{"formula": "Rb2AgInF6", "sg": "Fm-3m", "xc": "PBEsol", "remark": "doubtful", "hole mass (harmonic mean over directions) [m_e]": 1.835}
{"formula": "NiBi₂SiO₆", "sg": "No. 146", "xc": "PBEsol", "remark": "doubtful", "hole mass (harmonic mean over directions) [m_e]": 2.602}
{"formula": "H₂TeO₃", "sg": "No. 1", "case": "under an applied pressure of 10 GPa", "xc": "AM05", "hole mass (harmonic mean over directions) [m_e]": 1.700}
{"formula": "In₂Ga₃P₅ (indium gallium phosphide)", "sg": "No. 160", "xc": "PBEsol", "hole mass (harmonic mean over directions) [m_e]": 0.206}
{"formula": "GeSi3O8", "sg": "Pmmm", "case": "+0.8% biaxial strain in the (001) plane", "xc": "GLLB-SC", "hole mass (harmonic mean over directions) [m_e]": 1.470}
{"formula": "Na₂AgBi₃S₆ (sodium silver bismuth sulfide)", "sg": "No. 12", "case": "+1% biaxial strain in (001), no Poisson relaxation", "xc": "LDA", "hole mass (harmonic mean over directions) [m_e]": 0.468}
{"formula": "Hf₃ZrS₈ (hafnium zirconium sulfide)", "sg": "No. 10", "xc": "GLLB-SC", "hole mass (harmonic mean over directions) [m_e]": 0.731}
{"formula": "K₄ZnAsP", "sg": "No. 160", "xc": "r2SCAN", "remark": "doubtful", "hole mass (harmonic mean over directions) [m_e]": 2.435}
{"formula": "Zn2Ga3AlO8", "sg": "R-3m", "case": "-0.75% biaxial strain in the (0001) plane", "xc": "PBE", "hole mass (harmonic mean over directions) [m_e]": 1.988}
{"formula": "CdHgZnS3", "sg": "P3m1", "xc": "PBE+D3(BJ)", "hole mass (harmonic mean over directions) [m_e]": 0.233}
{"formula": "WMo₃S₃Se₅", "sg": "No. 156", "case": "+1.5% [0001]/[11̄00] shear strain", "xc": "PBE", "remark": "doubtful: the gap is so narrow that the bands may be inverted", "hole mass (harmonic mean over directions) [m_e]": 1.123}
{"formula": "InGa₇Se₇S", "sg": "No. 156", "case": "+1.5% [11̄00]/[0001] shear strain", "xc": "r2SCAN+D3(BJ)", "hole mass (harmonic mean over directions) [m_e]": 0.352, "energy relative to the unstrained cell [meV/atom]": 0.157, "shear stress [GPa]": 0.146}
{"formula": "Ga3AlIn2N6", "sg": "P31m", "xc": "PBE", "hole mass (harmonic mean over directions) [m_e]": 0.397}
{"formula": "LiFeS₂O₈", "sg": "No. 12", "xc": "PBE+U", "hole mass (harmonic mean over directions) [m_e]": 1.870, "largest spin moment on one atom [μB]": 4.176, "measured": "LiFeS2O8 (P21/c): ordered moment = 4.33 μB (for Fe, 1.85 K, neutron powder diffraction)"}
{"formula": "CsAu₃S₂ (cesium gold sulfide)", "sg": "No. 164", "xc": "PBE", "hole mass (harmonic mean over directions) [m_e]": 0.687}
{"formula": "h-boron nitride", "case": "(0001) plane strained biaxially by -1%", "xc": "TPSS", "remark": "doubtful", "hole mass (harmonic mean over directions) [m_e]": 1.123}
{"formula": "CdHgZn₃S₅ (cadmium mercury zinc sulfide)", "sg": "No. 160", "case": "(0001) plane strained biaxially by -0.8%", "xc": "WC", "hole mass (harmonic mean over directions) [m_e]": 0.358, "energy relative to the unstrained cell [meV/atom]": 0.953, "mean in-plane stress, positive in tension [GPa]": -0.947}
{"formula": "BaPbTi₂O₆ (barium lead titanium oxide)", "sg": "No. 225", "xc": "PBE", "hole mass (harmonic mean over directions) [m_e]": 0.849}
{"formula": "InS", "case": "sheet", "xc": "r2SCAN", "hole mass (harmonic mean over directions) [m_e]": 3.898}
{"formula": "Al5PAs4", "sg": "Cm", "case": "on the lattice of Ga5PAs4", "xc": "PBEsol", "hole mass (harmonic mean over directions) [m_e]": 0.261}
{"formula": "Na3VAs2Cl2", "sg": "Fmm2", "case": "at 1 GPa", "xc": "PBE", "hole mass (harmonic mean over directions) [m_e]": 0.405}
{"formula": "Sn₃GeO₈", "sg": "No. 12", "case": "(001) plane strained biaxially by +1%", "xc": "PBE", "hole mass (harmonic mean over directions) [m_e]": 1.569}
{"formula": "SnSO₅", "sg": "No. 62", "case": "lattice parameters set to TiSO₅ values", "xc": "r2SCAN", "remark": "doubtful", "hole mass (harmonic mean over directions) [m_e]": 1.527}
{"formula": "ScCu₃In₂O₆ (scandium copper indium oxide)", "sg": "No. 12", "case": "uniaxial [100] strain of -2.25%", "xc": "PBE", "remark": "doubtful", "hole mass (harmonic mean over directions) [m_e]": 3.210}
{"formula": "Mg₂ZrSnO₆ (magnesium zirconium tin oxide)", "sg": "No. 123", "xc": "PBE", "remark": "doubtful", "hole mass (harmonic mean over directions) [m_e]": 1.670}
{"formula": "HfZrO4", "sg": "R-3m", "xc": "PBEsol", "hole mass (harmonic mean over directions) [m_e]": 0.704}
{"formula": "PbSbS₂Br", "sg": "No. 12", "xc": "PBEsol", "hole mass (harmonic mean over directions) [m_e]": 0.738, "shear modulus (Hill average) [GPa]": 15.73, "Young's modulus (Hill average) [GPa]": 40.59, "Poisson's ratio (Hill average)": 0.290, "longitudinal speed of sound in a polycrystal [km/s]": 3.056}
{"formula": "MoSSe", "case": "two-dimensional structure, in-plane uniaxial ε = +0.75%, ⊥ shortest lattice translation", "xc": "GFN1-xTB (tight binding)", "hole mass (harmonic mean over directions) [m_e]": 1.411, "energy relative to the unstrained cell [meV/atom]": 0.423, "uniaxial stress, positive in tension [N/m]": 0.557}
{"formula": "octalithium stannate", "sg": "No. 148", "xc": "PBE+U", "remark": "doubtful", "hole mass (harmonic mean over directions) [m_e]": 2.314}
{"formula": "scandium(III) oxide", "sg": "No. 33", "xc": "r2SCAN", "hole mass (harmonic mean over directions) [m_e]": 2.489}
{"formula": "SnGeSi₆O₁₆", "sg": "No. 5", "xc": "PBE+D3(BJ)", "hole mass (harmonic mean over directions) [m_e]": 2.948}
{"formula": "Zr₂Br₅Cl₃", "sg": "No. 1", "case": "(010) plane strained biaxially by +2.4%", "xc": "GLLB-SC", "remark": "doubtful", "hole mass (harmonic mean over directions) [m_e]": 1.985}